Calculated properties

HSEsol predicts that Y₂SiS (P4/mmm) has a computed Eg of 0.0 eV.
evGW0@PBEsol gives SrLa₂Te₂F₄ (I4/mmm) a computed Eg of 2.1 eV.
GLLB-SC predicts that defect chalcopyrite CdAl₂Te₄ (I-4) has an electron band mass of 0.32 m_e.
PBEsol+DMFT predicts that BaNiLiGa (R3m) has a largest paramagnetic-state d-shell local moment at long times of 0.082 μ_B, a largest instantaneous d-shell magnetic moment of 0.950 μ_B and a quasiparticle mass enhancement of 1.150.
r²SCAN+rVV10 gives HfZr₃Zn₂ (P4mm) (at the lattice parameters of HfZr₃Cu₂) a computed Eg of 0.0 eV.
DFT-r2SCAN gives GdOBr (P4/nmm) a net magnetization of 2.3 μB/atom.
r²SCAN+SOC predicts that CsNa₅Bi₂ (P3m1) (remark: doubtful: it includes the strain energy of another functional's geometry) has a ΔEf of -0.5 eV per atom.
DFT-PBEsol predicts that YCuZn (Cmcm) (at the lattice parameters of YPdZn) has a λ of 0.526 and a mean free path le of conduction electrons at 300 K of 4.731 nm.
DFT-r2SCAN gives YLaInSn (F-43m) (at the lattice parameters of CaLaInSn) an electronic density of states near the Fermi level (within about 0.2 eV) of 0.763 states/eV per atom, a Fermi-surface average of vF of 4.376 10⁵ m/s, a polarization-averaged intraband plasma energy of 4.303 eV and a bulk resistivity × MFP, directional mean of 17.65 10⁻¹⁶ Ω m².
DFT-r2SCAN predicts that Sr₅S₄Se (C2/m) has a bulk modulus K of 51 GPa.
HSEsol predicts that Ag₂Pb₂BrCl₅ (Cm) has a Voigt–Reuss–Hill shear modulus of 4.06 GPa, a VRH-averaged elastic modulus E of 11.34 GPa, a highest zone-center phonon frequency of the computed cell of 223.7 1/cm, a formation energy referenced to the Pm phases of AgPbBr₃ and AgPbCl₃ of -0.280 meV per atom, a Voigt-Reuss-Hill Poisson ratio ν_VRH of 0.397 and a longitudinal sound velocity vl (polycrystalline) of 2.274 km s⁻¹.
DFT-r2SCAN gives MgBiO₃ (R-3) (+2% (10-10) biaxial strain, out-of-plane dimension fixed) an energy relative to the unstrained structure of 9.799 meV per atom and a mean in-plane normal stress in the tension-positive convention of 5.565 GPa.
DFT-r2SCAN predicts that CuInSiS₄ (I-4) (at the lattice parameters of CuInSiSe₄) has a computed minimum direct energy gap of 1.345 eV.
DFT-PBEsol predicts that MgHg₂Zn₂Se₅ (I-4m2) (remark: without LO-TO splitting) has a top zone-centre optical mode of 310 1/cm.
DFT-r2SCAN predicts that BaIr₂Cu (R3m) ((0001)-plane biaxial strain: -3.6%) has a lattice strain perpendicular to the (0001) planes of 1.777 %.
When CO2 (Pa-3) at ambient pressure is measured, the volume is 14.82 Å³/atom (150 K, diffraction). r²SCAN+D3(BJ) predicts that CO₂ (R-3m) (at a pressure of 6 GPa) has a cell volume per atom of 11 Å³ per atom.